First-principles data

r²SCAN run on monoclinic Zr-Cu-Al compound Zr4Cu7Al4 (#6) finished: calculated band gap = 0.0 eV
HSE run on 2H-lead iodide (#164) finished: calculated band gap = 2.9 eV; vs experimental value: band gap 2.55 eV
r²SCAN run on ZrAl2C2 (P63/mmc) finished: density = 4.20 g/cm³, cohesive energy = 6.05 eV/atom, states at Fermi level = 0.079 per eV per atom
r2SCAN+rVV10 run on Na2MgS2 (P3m1) finished: volume = 21 Å³/atom
r²SCAN run on orthorhombic Nd-Ni-In compound Nd2Ni2In (#65) finished: volume = 22 Å³/atom
DFT-LDA run on tetragonal LaSb2O4Cl (#123) finished: formation energy = -2.3 eV/atom
r²SCAN run on hexagonal niobium aluminum boride NbAlB4 (#191) finished: density = 5.10 g/cm³, cohesive energy = 6.21 eV/atom, states at Fermi level = 0.12 per eV per atom
r²SCAN run on tetragonal barium nickel arsenide BaNi2As2 (#123), (113) facet finished: surface energy = 0.7 J/m2
r2SCAN+rVV10 run on matlockite-type barium fluoroiodide (#129) finished: density = 5.50 g/cm³, energy above competing phases = -72 meV/atom, cohesive energy = 4.76 eV/atom; vs experimental value: BaIF (P4/nmm): density 5.45 g/cm³ (Eu-doped)
r²SCAN run on hexagonal BeNdON (#186) finished: formation energy = -2.1 eV/atom
r²SCAN run on Er2NiSn6 (Amm2) finished: volume = 24 Å³/atom
r²SCAN run on Zr4Al3 (P6/mmm) finished: density = 5.36 g/cm³, energy above competing phases = -41 meV/atom, cohesive energy = 5.30 eV/atom, states at Fermi level = 0.47 per eV per atom; vs experimental value: density 5.3 g/cm³ (theoretical density)
r²SCAN run on monoclinic barium copper tantalum oxide Ba4CuTa3O12 (#8) finished: density = 7.78 g/cm³, cohesive energy = 6.54 eV/atom
r²SCAN run on LaNiSn2 (Cmcm) finished: net magnetic moment = 0.0 μB/atom
r2SCAN+D4 run on Sc2CBr2 (R-3m) finished: net magnetic moment = 0.0 μB/atom
r²SCAN run on tetragonal DyAsO4 (dysprosium arsenate) (#141) finished: density = 6.40 g/cm³, energy above competing phases = -243 meV/atom
r²SCAN run on tetragonal thorium osmium silicide ThOs2Si2 (#139) finished: calculated band gap = 0.0 eV
r2SCAN+rVV10 run on Cs2PdBr4 (I4/mmm) finished: calculated band gap = 1.7 eV
r²SCAN run on MgTiF6 (R-3) finished: net magnetic moment = 0.0 μB/atom
PBEsol ΔSCF, scaled to measurement run on PbFCl-type CaBrF (P4/nmm) finished: energy of Ce³⁺'s lowest 4f-5d absorption = 4.06 eV, energy of Ce³⁺'s 5d-4f emission = 3.75 eV
GGA-PBE run on C15 Ir2Th, (331) facet finished: surface energy = 1.7 J/m2
r²SCAN run on rhombohedral lead tin telluride Pb5Sn4Te10 (#166) finished: energy above competing phases = 33 meV/atom, states at Fermi level = 0.53 per eV per atom
VASP (PBEsol with hybrid band edges) run on Na-doped SnS (10^18.8 cm⁻³) grown at 375 °C with an anion share of 1 finished: log10 of the holes per cm³ = 18.93, log10 of the solubility per cm³ = 19.94, supersaturation = -0.305 eV
HSE (33% exact exchange) defect energies in mass action run on SnS–SnSe alloy (30% SnSe) doped with Na to 10^18.4 cm⁻³ and grown at 300 °C at anion share 1 (remark: in holes, at the solubility limit) finished: log10 of the doping limit per cm³ = 18.94